First-principles data

* Co5Pd3 (R3m), spins ferromagnetic: r2SCAN+rVV10 computed E_gap 0.0 eV
* A15 V3Ir, +4.5% shear strain between [110] and [001]: rMGGAC computed E_gap 0.0 eV; vs observed: unstrained V3Ir (A15, Pm-3n): band gap 0 eV (a metal, no gap)
* Nb5MnIr4 (P4/mmm): r2SCAN computed E_gap 0.0 eV
* LiAg2PSe4 (I-4): HSE06 computed E_gap 1.9 eV
* VO (R-3m), started as R-3m: revTPSS computed E_gap 0.0 eV
* Ga2CS (P-4m2): HISS computed E_gap 1.5 eV
* A15 V3Sn (Pm-3n): PBEsol+DMFT computed E_gap 0.0 eV; vs observed: band gap 0 eV (a metal, no gap)
* monoclinic benzene (C6H6) (P21/c), at 1.5 GPa: HSE06+D3 computed E_gap 5.2 eV
* Nb2SeS (Cm): r2SCAN computed E_gap 0.0 eV
* NiRuAl3 (I4mm): HSE12s+SOC computed E_gap 0.0 eV
* Mg2GdPd (I4/mmm): HSE06 computed E_gap 0.0 eV
* Sc5MnPd4 (P4/mmm): HISS computed E_gap 0.0 eV
* Sn2ZrS4Te2 (P-3m1), at 4 GPa: HSE06 computed E_gap 0.0 eV
* Rh5Fe (P4/mmm): r2SCAN-L (remark: not the ground state) computed E_gap 0.0 eV
* BaCaZn4As4 (Cmmm): HSE06 computed E_gap 0.7 eV
* In5GaAlN7 (R3m), -1% uniaxial strain along [0001]: HSE06 computed E_gap 1.7 eV
* La4AsSe3 (R-3m), on the lattice of La4AsTe3: PBEsol computed E_gap 0.0 eV
* SnZrO3 (Amm2), +1% biaxial strain in the (010) plane: DD-r2SCANH computed E_gap 3.4 eV
* tetragonal scheelite BiVO4 (I41/a): HSE06 computed E_gap 3.3 eV
* Ag5Cu3 (I4mm): r2SCAN+SOC computed E_gap 0.0 eV
* CoTi2Te4 (C2/m): HSEsol+SOC computed E_gap 0.0 eV
* Na2PtO3 (C2/m): GW (G₀W₀@PBEsol) computed E_gap 2.9 eV
* ordered Cd0.5Hg0.5S (R3m), -0.75% biaxial strain in the (10-10) plane: PBEsol (remark: doubtful: the gap is so narrow that the bands may be crossed or inverted) computed E_gap 0.1 eV
* Ru2Co3Ag3 (Pmm2): PBEsol computed E_gap 0.0 eV
* Pb3ZnS4 (P-43m): LMBJ computed E_gap 1.3 eV
* Ga4Al2N3AsP2 (R3), +2.4% biaxial strain in the (0001) plane, other dimensions held: PBEsol computed E_gap 0.0 eV
* Cd7Cu (Cmmm): AM05 computed E_gap 0.0 eV
* GeHF3 (P63), at 8 GPa: LDA computed E_gap 5.8 eV
* RuPt4Ni3 (I4/mmm): r2SCAN computed E_gap 0.0 eV
* OF2 (Pnma): HSEsol computed E_gap 5.2 eV
* RbNa2Au3BiP (R3m): ωB97X computed E_gap 4.6 eV
* LaNiO2 (P4/mmm): HSEsol computed E_gap 0.0 eV